[HSE06@PBE] HfZrGe2O8 (I-4): calculated bandgap = 6.09 eV
[LDA] Sr3MgPtO6 (R-3c), -0.8% uniaxial strain parallel to [1-100]: calculated bandgap = 2.74 eV
[PBE0@PBE] ZnO, shear strain of +3.6% between the [1-100] and [0001] directions: calculated bandgap = 3.14 eV [measured: unstrained ZnO (hexagonal, P63mc): band gap 3.35 eV]
[rSCAN] ScHF (F-43m): calculated bandgap = 0.00 eV
[LDA] rock salt InN (Fm-3m) (remark: doubtful: so small a gap may close between the k-points): calculated bandgap = 0.09 eV [measured: InN (wurtzite, P63mc): band gap 0.7 eV (298 K, approximate)]
[r²SCAN+D3(BJ)] 1T'-TaTe2 (C2/m), -1.5% biaxial strain parallel to (001), zero out-of-plane strain: calculated bandgap = 0.00 eV [measured: unstrained TaTe2 (C2/m): band gap 0 eV (metallic, no gap)]
[HSE06@PBE] Ge3N4 (I-43d): calculated bandgap = 3.32 eV
[optB86b-vdW] Y2MnCoO6 (P-6m2) (remark: not the ground state): calculated bandgap = 0.00 eV
[PBE] ordered Ge0.5Si0.5O2 (C2), +4.5% uniaxial strain parallel to [001]: calculated bandgap = 4.59 eV
[HSE06] HP3-SiS2: calculated bandgap = 3.87 eV
[PBE] ordered In0.5Al0.5P (F-43m): calculated bandgap = 1.30 eV [measured: In0.5Al0.5P (alloy, F-43m): smallest direct gap 2.69 eV (film, 5 K)]
[HSE06@PBE] CdZn4S5 (P3m1), +2% biaxial strain in the (0001) plane: calculated bandgap = 2.54 eV [measured: CdZn4S5 (alloy, F-43m): band gap 3.25 eV (film, 190 nm, optical absorption)]